Calculated properties

SmPd2Al3 (P6/mmm, #191)
functional: hybrid DFT (HSE06)
volume: 18 Å³ per atom
experimental value: volume = 17.76 Å³/atom (diffraction)

Co2B (I4/mcm, #140)
functional: vdW-DF-cx
volume: 8 Å³ per atom
experimental value: volume = 8.85 Å³/atom (diffraction)